DFT results

Formula	Symmetry	Case	Functional	Remark	Static permittivity	experiment
GeMgO2	P21/m	-	DFT (PBEsol)	-	10.5	-
InGa4AlP6	R3	+2% biaxial strain in the (0001) plane, other dimensions held	DFT (PBEsol)	doubtful	12.9	-
ordered Ga0.25Al0.75N	P3m1	-1.5% isotropic strain within the (0001) plane	DFT (PBEsol)	-	8.8	-
NaCl-type MgTe	-	-	DFT (PBE)	-	26.0	MgTe (β, wurtzite, P63mc): static permittivity 6.1
B1 NaH	-	-	DFT-LDA	-	9.0	-
ferruccite (NaBF4)	Cmcm	-	r2SCAN meta-GGA	-	4.1	-
O3-NaRhO2	R-3m	+1.5% equibiaxial strain in (0001), other strain components zero	DFT (PBEsol)	-	10.9	-
zinc-blende GaN	F-43m	+3% uniaxial strain along [111], other dimensions held	DFT (PBE)	doubtful	11.8	unstrained GaN (zincblende, F-43m): static permittivity 9.3
Mg3CdZn2Se6	P3m1	under +1.12% shear between [1-100] and [0001]	DFT (PBE)	doubtful	9.2	-
ScBN2	P3m1	in the unit cell of AlBN2	DFT (PBE)	-	15.9	-
rock-salt CsBr	-	-	DFT (PBE)	-	6.1	CsBr (phase not stated): static permittivity 6.38 (298 K, at 1.6 kHz)
zinc-blende ZnSe	-	-2% isotropic strain within the (001) plane	DFT (PBEsol)	doubtful	10.1	unstrained ZnSe (zincblende, F-43m): static permittivity 9.2
ScAlN2	P3m1	-	DFT (PBEsol)	-	11.7	-
SnCl4	C2/c	-	PBE+D3(BJ)	-	7.5	-
MoSeTe	P63mc	-0.5% isotropic strain within the (0001) plane	PBE+D3(BJ)	-	17.7	-
Ba2YNbO6	Fm-3m	-	DFT (PBE)	-	80.1	static permittivity 29 (ceramic, 300 K, at 4.9 GHz)
Li2TeO3	Cc	-	DFT-LDA	-	10.1	-
B4N3P	P-43m	-	DFT (PBEsol)	-	8.4	-
B1 NaCl	-	-	DFT (PBEsol)	-	5.9	static permittivity 5.9 (rocksalt, at 1 kHz)
tetragonal LiBO2	-	-	DFT (PBEsol)	-	7.7	-
anti-CdCl2-type Cs2O	-	-	DFT (PBEsol)	doubtful	11.7	-
RbO4Cl	F-43m	-	DFT (PBE)	-	6.7	-
ordered Hf0.75Zr0.25O2	P-43m	-	DFT (PBE)	-	37.8	-
Ga2SeS	P63mc	-1% uniaxial strain along [1-100]	PBE+D3(BJ)	doubtful	9.5	-
berndtite (SnS2)	P-3m1	-	PBE+D3(BJ)	-	15.4	static permittivity 6.2 (along c)
tetragonal ZrOS	P4/nmm	-	DFT (PBE)	doubtful	23.0	-
La2Si2O7	P21/m	+1.5% isotropic strain within the (001) plane	DFT (PBEsol)	-	11.6	-
GeSiO4	Cmmm	-	r2SCAN meta-GGA	-	11.7	-
wurtzite MgO	-	-	r²SCAN+D4	-	5.7	MgO (cubic, Fm-3m): static permittivity 9.6
SrBiSbO6	P312	-	r2SCAN meta-GGA	-	9.8	-
LaCuOS	P4/nmm	+1.5% isotropic strain within the (110) plane	DFT (PBE)	-	27.3	-
SrTiO3	P4mm	under an applied pressure of 5 GPa	DFT (PBEsol)	doubtful	452.0	SrTiO3 (cubic, Pm-3m) at ambient pressure: static permittivity 300